monoclinic TiGe<sub>2</sub>O<sub>6</sub> (space group C2, monoclinic) by rigid-ion Morse (force field) -> volume per atom 17.6 A^3/atom
rocksalt niobium carbide by DFT (LDA) -> volume per atom 10.9 A^3/atom; vs observed: volume = 11.16 Å³/atom (diffraction)
low cristobalite (silica) by DFT-PBEsol -> volume per atom 14.8 A^3/atom; vs observed: volume = 14.40 Å³/atom (338 K, diffraction)
tetragonal WCoCuAl (space group P4mm, tetragonal) by DFT-PBEsol -> volume per atom 12.5 A^3/atom
β-gallium oxide (space group C2/m, monoclinic) by DFT-PBEsol -> volume per atom 10.5 A^3/atom; vs observed: volume = 10.44 Å³/atom (273 K, diffraction)
monoclinic Ta<sub>3</sub>WO<sub>8</sub> (space group C2/m, monoclinic) by DFT-PBEsol -> volume per atom 11.5 A^3/atom
pseudobrookite magnesium dititanate by DFT-PBE -> volume per atom 11.7 A^3/atom; vs observed: volume = 11.37 Å³/atom (diffraction)
GeO2 (space group P6322) by MACE-MPA-0 (machine-learned potential) -> volume per atom 18.3 A^3/atom; vs observed: GeO2 (P42/mnm): volume = 9.23 Å³/atom (diffraction)
C (space group Fd-3m) by DFT-r2SCAN -> volume per atom 5.6 A^3/atom; vs observed: volume = 5.67 Å³/atom (323 K, diffraction)
chalcopyrite CuGaSe2 (space group I-42d) by PET-OMat-S (machine-learned potential) -> volume per atom 22.6 A^3/atom; vs observed: volume = 21.76 Å³/atom (293 K, diffraction)
In4AsSb3 (space group Amm2) by PET-OMAD-S (machine-learned potential) -> volume per atom 32.9 A^3/atom
monoclinic Sr<sub>2</sub>HfZrO<sub>6</sub> (space group C2/m, monoclinic) by DFT-PBE -> volume per atom 14.1 A^3/atom
Ba2In2O5 (space group Ima2) by DFT-PBE -> volume per atom 17.7 A^3/atom; vs observed: volume = 16.97 Å³/atom (diffraction)
W3MoO12 (space group P4mm) by DFT-PBE -> volume per atom 14.4 A^3/atom
tetragonal NaGaS<sub>2</sub> (space group I-42d, tetragonal) by DFT-PBEsol -> volume per atom 22.8 A^3/atom
trigonal SnPt<sub>2</sub>S<sub>6</sub> (space group P-31m, trigonal) by optB88-vdW -> volume per atom 21.5 A^3/atom